{"formula": "AgYSSe", "sg": "R3m", "xc": "r2SCAN", "volume per atom [Å^3/atom]": 22.7}
{"formula": "NaSr4B3N6", "sg": "Im-3m", "experiment": "volume 15.48 Å³/atom (diffraction)", "xc": "SG4", "volume per atom [Å^3/atom]": 15.0}
{"formula": "GaAlB2N4", "sg": "R3m", "case": "-1% biaxial strain in the (0001) plane", "xc": "PBEsol", "volume per atom [Å^3/atom]": 8.2}
{"formula": "Zn2HfO4", "sg": "C2/m", "case": "+1% biaxial strain in the (010) plane", "xc": "r2SCAN", "volume per atom [Å^3/atom]": 12.9}
{"formula": "rhombohedral MoS2", "experiment": "volume 17.73 Å³/atom (diffraction)", "xc": "r2SCAN+rVV10", "volume per atom [Å^3/atom]": 18.0}
{"formula": "W5Pt", "sg": "Cmmm", "xc": "MACE-MPA-0 (machine-learned potential)", "volume per atom [Å^3/atom]": 15.8}
{"formula": "Zr2CrMn2Fe", "sg": "C2/m", "xc": "PBEsol", "remark": "doubtful", "volume per atom [Å^3/atom]": 14.0}
{"formula": "Ge5S4Te", "sg": "I-4m2", "xc": "r2SCAN", "volume per atom [Å^3/atom]": 22.6}
{"formula": "B2NP", "sg": "P-4m2", "case": "at 4 GPa", "xc": "PBEsol", "volume per atom [Å^3/atom]": 8.4}
{"formula": "Zn2BiS", "sg": "R-3m", "xc": "HSE06", "volume per atom [Å^3/atom]": 20.6}
{"formula": "Ca3SeO6", "sg": "R-3", "xc": "PET-OMat-S+D3(BJ) (machine-learned potential)", "volume per atom [Å^3/atom]": 12.3}
{"formula": "IrPtAl2", "sg": "Pmmm", "xc": "r2SCAN+SOC", "volume per atom [Å^3/atom]": 13.9}
{"formula": "TaNb3As2P2", "sg": "Cm", "case": "-1.2% biaxial strain in the (001) plane", "xc": "HSE03+SOC", "volume per atom [Å^3/atom]": 16.2}
{"formula": "Hg2Zn3S5", "sg": "R3m", "xc": "r2SCAN", "volume per atom [Å^3/atom]": 22.0}
{"formula": "CuSnCl6", "sg": "R-3", "xc": "PBEsol", "volume per atom [Å^3/atom]": 22.3}
{"formula": "HfNb2TaC4", "sg": "P2/m", "xc": "HSE06", "volume per atom [Å^3/atom]": 11.3}
{"formula": "Si", "sg": "Ia-3", "experiment": "volume 18.26 Å³/atom (diffraction)", "xc": "GFN1-xTB (tight binding)", "volume per atom [Å^3/atom]": 20.2}
{"formula": "Cu2STe", "sg": "P-4m2", "case": "+2.4% biaxial strain in the (100) plane", "xc": "MACE-MPA-0 (machine-learned potential)", "volume per atom [Å^3/atom]": 21.6}
{"formula": "Au2SbTe", "sg": "Cm", "xc": "PET-OMAD-S (machine-learned potential)", "volume per atom [Å^3/atom]": 23.3}
{"formula": "ReB2", "sg": "R-3m", "case": "-0.8% biaxial strain in the (10-10) plane", "experiment": "unstrained ReB2 (P63/mmc): volume 9.08 Å³/atom (diffraction)", "xc": "PBEsol", "volume per atom [Å^3/atom]": 8.7}
{"formula": "HfTi3S3Se5", "sg": "P3m1", "xc": "r2SCAN+D3(BJ)", "volume per atom [Å^3/atom]": 21.7}
{"formula": "CaSnSSe", "sg": "Pmm2", "xc": "optB88-vdW", "remark": "doubtful", "volume per atom [Å^3/atom]": 26.0}
{"formula": "LaSn", "sg": "P21/m", "xc": "PBEsol", "volume per atom [Å^3/atom]": 30.9}
{"formula": "Zn4P2IBr", "sg": "I-4", "xc": "PET-OMAD-S (machine-learned potential)", "volume per atom [Å^3/atom]": 23.9}
{"formula": "CsRbNa2S2", "sg": "P4mm", "xc": "PET-MAD-S 1.6 (machine-learned potential)", "volume per atom [Å^3/atom]": 28.9}
{"formula": "ZrSn2O6", "sg": "P-31m", "xc": "PET-OMAD-S (machine-learned potential)", "volume per atom [Å^3/atom]": 12.2}
{"formula": "BaPdCuGa", "sg": "R3m", "xc": "r2SCAN+SOC", "volume per atom [Å^3/atom]": 23.3}
{"formula": "MgVPd2", "sg": "P4/mmm", "xc": "PBEsol", "volume per atom [Å^3/atom]": 14.5}
{"formula": "BaMg2As2", "sg": "I4/mmm", "xc": "PBEsol", "volume per atom [Å^3/atom]": 25.0}
{"formula": "VNi6Cd", "sg": "P4/mmm", "xc": "r2SCAN", "volume per atom [Å^3/atom]": 11.6}
{"formula": "TiW4", "sg": "P-1", "xc": "PET-OMAD-S (machine-learned potential)", "volume per atom [Å^3/atom]": 15.6}
{"formula": "Sr2Ir3Cu", "sg": "R-3m", "xc": "SG4", "volume per atom [Å^3/atom]": 18.4}